DFT results

epsilon-iron monosilicide by LAK → theoretical energy band gap 0.58 eV; vs experimental value: band gap = 0.06 eV (B20 cubic chiral, single crystal, electrical resistivity)
O1-nickel(IV) oxide, (0001) in-plane biaxial strain of +0.5% by GW (G₀W₀@PBE) → theoretical min. direct gap 1.729 eV
RhRuZn2 in Fm-3m by GGA-PBEsol → near-Fermi-level density of states (DOS, window half-width ≈ 0.2 eV) 1.326 states/eV per atom, average v_F 3.309 10⁵ m/s, spin polarisation in the vicinity of the Fermi level -38.18 %, arithmetic mean of the Voigt and Reuss shear moduli 71.63 GPa, VRH Young's modulus 192.4 GPa, single-crystal elastic constant C11 243.0 GPa
SiO₂ (silicon(IV) oxide) in I4/mmm by HSE06@PBE → theoretical min. direct gap 7.172 eV; vs experimental value: SiO2 (P42/mnm): optical gap = 8.75 eV (single crystal, 290 K, optical absorption threshold)
MgGeN₂ (magnesium germanium nitride) in P3m1, (0001) in-plane biaxial strain of -0.5% by GGA-PBEsol (remark: doubtful: the gap is so narrow that the bands may be inverted) → conduction-band effective mass 0.11 m_e
TaTe₂ (tantalum(IV) telluride), two-dimensional crystal, +1.5% equibiaxial in-plane strain by GGA-PBE → vacuum work function 4.89 eV
Bi3AlN4 in P-43m by PET-MAD-S 1.6 (machine-learned potential) → lowest optical phonon frequency at Γ (imaginary shown as negative) -169.6 1/cm
Ga₂Ca in P6₃/mmc, (0001) in-plane biaxial strain of -1% by r²SCAN → lowest optical phonon frequency at Γ (imaginary shown as negative) 104.2 1/cm
RuTiBa₂O₆ in Fm3̄m by HSE → largest local spin magnetic moment μ_spin 1.191 Bohr magnetons
MnHgSSe in R3m by AM05 (remark: doubtful: it relaxed to a cell whose proportions differ from the given one's by over 8%) → near-Fermi-level density of states (DOS, window half-width ≈ 0.2 eV) 0.517 states/eV per atom, average v_F 2.438 10⁵ m/s, spin polarisation in the vicinity of the Fermi level -4.62 %, largest local spin magnetic moment μ_spin 2.596 Bohr magnetons
Ga5AlP6 in C222, +2.4% biaxial strain in the (001) plane by GFN1-xTB (tight binding) → elastic strain energy 8.021 meV atom⁻¹, ⟨σ_∥⟩ (tension positive) 2.340 GPa
ordered Sn₀.₅Ge₀.₅O₂ in P2₁/c, (100) in-plane biaxial strain of +0.75% by PET-OMat-S (machine-learned potential) → mean atomic volume 11.2 Å³/atom
ZrO2 in P42/nmc by PET-OMat-S+D3(BJ) (machine-learned potential) → lowest optical phonon frequency at Γ (imaginary shown as negative) 110.0 1/cm
zinc-blende HfC in F-43m, +1.5% uniaxial strain along [001] by GGA-PBEsol → mean atomic volume 15.8 Å³/atom
Eu₂LiNa₃Si₈ in Ima2 by PBE+U → formation energy from the elements -0.16 eV atom⁻¹
Ti₂PbSrO₆ in P4/mmm, under biaxial strain of +2.4% in the (001) plane, other dimensions fixed by GGA-PBE (remark: doubtful) → conduction-band effective mass 0.69 m_e
HfZr₂O₆ in I4/mmm, P = 6 GPa by GGA-PBEsol → mean atomic volume 10.5 Å³/atom
Ti4CN3 in P4/mmm, +2% uniaxial strain along [001] by GFN1-xTB (tight binding) → elastic strain energy 3.727 meV atom⁻¹, longitudinal stress in uniaxial tension (+) or compression (−) 5.716 GPa
Ag3Cu3Al2 in Pmm2 by GGA-PBE → mean atomic volume 14.9 Å³/atom
ordered Hf₀.₅Ti₀.₅O₂ in P2/c, uniaxially strained by +0.5% along [001] by GGA-PBE (remark: doubtful) → hole effective mass m_h* harmonically averaged over directions 1.736 m_e
InAgK₂F₆ in Fm3̄m by GGA-PBEsol → theoretical energy band gap 1.36 eV
MnCaSO₂ in P4/mmm, P = 2 GPa by DFT-LDA → near-Fermi-level density of states (DOS, window half-width ≈ 0.4 eV) 0.306 states/eV per atom, largest local spin magnetic moment μ_spin 2.160 Bohr magnetons
Rh₃V in Pm3̄m by r²SCAN → single-crystal elastic constant C44 213.3 GPa, Poisson's ratio (Hill) 0.245, polycrystalline P-wave velocity 6.763 km s⁻¹, S-wave velocity of the polycrystalline material 3.928 km s⁻¹, elastic-constant Debye temperature T_D 545.9 K
Bi₂Te₃ (dibismuth tritelluride), two-dimensional crystal by DFT-LDA → ionization potential (IP) 5.55 eV
zinc-blende mercury(II) selenide, (001) in-plane biaxial strain of +2.4% by PET-OMat-S (machine-learned potential) (remark: without LO-TO splitting) → highest optical phonon frequency at Γ 112 1/cm; vs experimental value: unstrained HgSe (F-43m): highest zone-centre phonon = 133 cm⁻¹ (90 K, Raman scattering)
Sc₃B₄N₇ in Cm, P = 2 GPa by LAK → theoretical energy band gap 0.86 eV
Rb2Co3S4 in Fmmm by SevenNet-0 (machine-learned potential) → formation energy from the elements -0.61 eV atom⁻¹
zinc-blende gallium(III) antimonide, uniaxially strained by -1.6% along [001] by GW (G₀W₀@PBE) → theoretical min. direct gap 0.982 eV; vs experimental value: unstrained GaSb (zinc blende, F-43m): band gap = 0.81 eV (0 K, temperature-dependent photoluminescence)
ZnHgSSe in R3m by Stillinger-Weber (force field) → bulk modulus K 71 GPa
Pb₂ZrTiO₆ (lead zirconate titanate 50/50) in R3m by HSE → theoretical energy band gap 4.08 eV
FePdCo2 in I4/mmm, -1.2% biaxial strain in the (001) plane by r²SCAN → unit-cell edge length a 3.618 Å, c 7.450 Å, crystal density 9.542 g cm⁻³, average nearest-neighbor distance 2.558 Å, distance from iron to the closest atom in its first coordination shell 2.558 Å, longest center-to-vertex distance in the Fe coordination polyhedron 2.596 Å
ordered Ge₀.₇₅Si₀.₂₅O₂ in Immm by GGA-PBEsol → hole effective mass m_h* harmonically averaged over directions 1.264 m_e